| formula | symmetry | case | theory | remark | result | measured |
|---|---|---|---|---|---|---|
| ordered Sn₀.₃₇₅Si₀.₁₂₅Ge₀.₅ | P3m1 | - | GGA-PBE | - | lowest zone-centre optic mode frequency (negative when imaginary) 29.85 cm⁻¹ | - |
| hexagonal Laves phase Ru₂Y | - | - | AM05 | - | DOS within ~0.4 eV of EF 1.121 states/eV per atom | - |
| InBAs₂ | R3m | - | GGA-PBE | - | atomic volume 21 A^3/atom | - |
| BiCd₂AsSe₆ | P31m | on the lattice of Cd2BiAsTe6 | GGA-PBE | - | mean NN distance 2.655 angstrom; average Se-site bond length (first coordination sphere) 2.952 angstrom | - |
| NbZrC₂ | R3̄m | -0.75% uniaxial strain along [0001] | PET-MAD-S 1.6 (machine-learned potential) | - | atomic volume 12 A^3/atom | - |
| cubic ZnSe | - | - | rev-vdW-DF2 | - | theoretical direct gap Eg,dir 1.043 eV | band gap 2.7 eV (bulk) |
| AlBN₂ | Cm | +3% uniaxial strain along [010] | GGA-PBEsol | doubtful | hole effective mass (harmonic mean over directions) 1.256 m0 | - |
| B1 NaBr | - | - | optB88-vdW | - | atomic volume 27 A^3/atom | volume 26.64 Å³/atom (diffraction) |
| ordered Mg₂Ge₀.₅Si₀.₅O₄ | P3m1 | - | rigid-ion Morse (force field) | - | elastic stiffness constant C44 59.36 GPa; Poisson's ratio (Voigt–Reuss–Hill average) 0.304; polycrystalline longitudinal sound velocity 7.095 km s⁻¹; transverse acoustic velocity vT in polycrystalline form 3.763 km s⁻¹; θD^el 561.4 K | - |
| AlKTe₂ | I4/mcm | +2% biaxial strain in the (001) plane | BLYP+D3 | - | E_strained − E_unstrained 4.063 meV/atom; half-trace of the in-plane stress tensor (compression negative) 0.894 GPa | - |
| LaMnPO | P4/nmm | at 4 GPa | r²SCAN | doubtful | effective mass of electrons 3.38 m0 | - |
| HfCdNSb | P3m1 | - | GGA-PBE | doubtful: the gap is so narrow that the bands may be crossed or inverted | theoretical bandgap 0.1 eV | - |
| Heusler AlCo₂V | - | - | GGA-PBEsol | - | DOS within ~0.2 eV of EF 0.545 states/eV per atom; average band velocity magnitude at EF 2.322 10⁵ m/s; spin polarisation in the vicinity of the Fermi level 79.31 %; Voigt–Reuss–Hill shear modulus 109.1 GPa; Hill Young's modulus EH 280.1 GPa; elastic stiffness constant C11 318.3 GPa | - |
| PbSiP₂ | P3m1 | - | PBE+D3 | doubtful: the gap is so narrow that the bands may be inverted | hole effective mass (harmonic mean over directions) 0.449 m0 | - |
| SnAl6 | C2/m | - | PET-OMat-S (machine-learned potential) | - | Voigt–Reuss–Hill shear modulus 13.44 GPa; Hill Young's modulus EH 37.57 GPa | - |
| ordered In₀.₅Sc₀.₅N | P4̄m2 | on the lattice of GaScN2 | GGA-PBEsol | - | lowest zone-centre optic mode frequency (negative when imaginary) 121.9 cm⁻¹; mean electronic dielectric constant ε∞ 6.583 | - |
| Mg₆S₂Se₃Te | P3m1 | - | MACE-MPA-0 (machine-learned potential) | - | elastic stiffness constant C44 14.88 GPa; Poisson's ratio (Voigt–Reuss–Hill average) 0.342; polycrystalline longitudinal sound velocity 4.836 km s⁻¹; transverse acoustic velocity vT in polycrystalline form 2.371 km s⁻¹; θD^el 264.4 K | - |
| ordered SnS₀.₅Se₁.₅ | P3̄m1 | -2% uniaxial strain along [1-100] | PBE+D3(BJ) | - | hole effective mass (harmonic mean over directions) 0.671 m0; E_strained − E_unstrained 3.016 meV/atom; uniaxial stress (tension positive) -1.948 GPa | - |
| Nb4CN2 | I4/mmm | - | GGA-PBE | - | ΔHf -0.9 eV/atom | - |
| Ga2TeS | P4/mmm | at 1 GPa | GGA-PBEsol | - | atomic volume 21 A^3/atom | - |
| CuInTe2 | I-42d | - | GGA-PBE | without LO-TO splitting | highest Γ-point phonon frequency 161 cm⁻¹ | - |
| Cu₃Pt₂Co₃ | P4mm | -3% biaxial strain in the (001) plane, other dimensions held | SevenNet-l3i5 (machine-learned potential) | - | E_strained − E_unstrained 36.24 meV/atom; half-trace of the in-plane stress tensor (compression negative) -16.52 GPa | - |
| cubic perovskite HfCaO₃ | Pm3̄m | at 1.5 GPa | GGA-PBE | doubtful | hole effective mass (harmonic mean over directions) 1.299 m0 | - |
| Fe₃N₄ | Fd3̄m | - | GGA-PBEsol | - | DOS within ~0.4 eV of EF 0.700 states/eV per atom; spin polarisation in the vicinity of the Fermi level -27.02 %; largest atomic spin magnetic moment 1.404 μ_B; Voigt–Reuss–Hill shear modulus 103.9 GPa; Hill Young's modulus EH 279.3 GPa; elastic stiffness constant C11 441.0 GPa | - |
| BiLiSe₂ | P4mm | - | r²SCAN | doubtful: it includes the strain energy of another functional's geometry | ΔHf -0.8 eV/atom | - |
| Mo₂WNb | Pm | -3% biaxial strain in the (001) plane | PET-OMAD-S (machine-learned potential) | - | E_strained − E_unstrained 29.30 meV/atom; half-trace of the in-plane stress tensor (compression negative) -9.956 GPa | - |
| ordered Hf₀.₇₅Ti₀.₂₅C | Pmmm | +2% biaxial strain in the (001) plane | GGA-PBE | - | theoretical bandgap 0.0 eV | - |
| Co₆NbAl | P4/mmm | - | GGA-PBEsol | doubtful: it includes the strain energy of another functional's geometry | ΔHf -0.2 eV/atom | - |
| zinc-blende GeC | - | - | revTPSS | - | theoretical bandgap 1.4 eV | - |
| Al₃Zn₂Ni₅ | P4/mmm | - | GGA-PBE | - | DOS within ~0.2 eV of EF 0.509 states/eV per atom | - |
| CuNiCo | P3m1 | - | GGA-PBE | - | DOS within ~0.2 eV of EF 1.111 states/eV per atom; average band velocity magnitude at EF 2.968 10⁵ m/s; spin polarisation in the vicinity of the Fermi level -68.27 %; largest atomic spin magnetic moment 1.695 μ_B | - |
| Mo | P63/mmc | - | GGA-PBE | - | DOS within ~0.2 eV of EF 1.319 states/eV per atom; average band velocity magnitude at EF 5.082 10⁵ m/s; energy relative to bcc 434.3 meV/atom | - |